Simulation summary

## Ga$_2$CoFe$_3$Cr$_2$C$_2$ [Fmmm]
DFT (r2SCAN) results
calculated band gap: 0.00 eV

## HgCoC$_4$N$_4$Se$_3$S [P1], at the lattice parameters of CdHgC$_4$N$_4$Se$_3$S
r2SCANh results
net magnetic moment: 0.21 μB per atom

## LuIr2 [Fd-3m]
DFT (r2SCAN) results
lattice constant a: 7.463 Å
density: 17.88 g/cm³
mean distance to the nearest neighbour: 2.790 Å
lab value: a = 7.46 Å (diffraction)

## BaIrGe [P4/nmm]
DFT (LDA) results
density of states within about 0.2 eV of the Fermi level: 0.757 states/eV per atom